crystal; symmetry; case; functional; remark; volume per atom [Å^3/atom]; expt.
hexagonal WMoS4; P-6m2; +0.5% biaxial strain in the (0001) plane; r²SCAN+rVV10; -; 18.2; -
trigonal HgTe; P3221; -; DFT-PBE; -; 33.1; HgTe (F-43m): volume = 33.50 Å³/atom (diffraction)
tetragonal BaTi3O6; P4/mmm; at 12 GPa; DFT-PBE; doubtful: the run may have ended in a false, metastable or unconverged electronic or spin state; 11.4; -
HfZr2TiN4; Pmm2; +1.5% biaxial strain in the (001) plane; DFT-PBEsol; -; 11.3; -
In2PAs; P3m1; -; PET-OMat-S+D3(BJ) (machine-learned potential); -; 27.0; -
trigonal Ge3C; P3m1; -; GFN1-xTB (tight binding); -; 18.4; -
thiogallate-type CdAl2S4; -; -; revPBE; -; 24.0; volume = 22.82 Å³/atom (diffraction)
wurtzite GaN; -; +2% biaxial strain in the (0001) plane; DFT (LDA); -; 11.5; unstrained GaN (P63mc): volume = 11.52 Å³/atom (diffraction)
cubic BaTaO3; Pm-3m; -; DFT (LDA); -; 13.3; -
rhombohedral CrVO3; R3c; -; PET-OMat-S (machine-learned potential); -; 10.5; -
tetragonal Co2ZrSi2; I4/mmm; -; DFT-PBEsol; -; 13.2; -
cubic Sn; Fm-3m; -; DFT-PBE; -; 28.0; Sn (I41/amd): volume = 27.06 Å³/atom (298 K, diffraction)
Cd2SeTe; P3m1; -; SevenNet-0 (machine-learned potential); -; 33.1; -
cubic Ta4AlTe4Se4; F-43m; -; DFT-PBEsol; -; 24.6; -
ZrSnSe4; P2/m; -; DFT (LDA); -; 24.4; -
orthorhombic Ti2NbN3; Immm; +1% biaxial strain in the (100) plane; DFT-PBE; -; 10.1; -
In6P5N; P31m; -; DFT-PBEsol; -; 23.4; -
monoclinic GeTi2O6; C2; -; DFT-PBEsol; doubtful; 17.1; -
Ga2BAsSb2; Imm2; -; PET-OMat-S (machine-learned potential); -; 23.8; -
orthorhombic MoW2S9; Cmmm; at 2 GPa; DFT-PBEsol; -; 26.6; -
cubic VTiSi; F-43m; -; MACE-MPA-0 (machine-learned potential); -; 17.5; -
orthorhombic SnGeSi2O8; Cmm2; -3% uniaxial strain along [100]; DFT-PBE; -; 9.3; -
hexagonal Mn3Pd; P-6m2; -; DFT-PBEsol; doubtful; 11.6; -
trigonal Mg2ZnO3; P-3m1; -1% biaxial strain in the (0001) plane; PET-OMAD-S (machine-learned potential); -; 11.0; -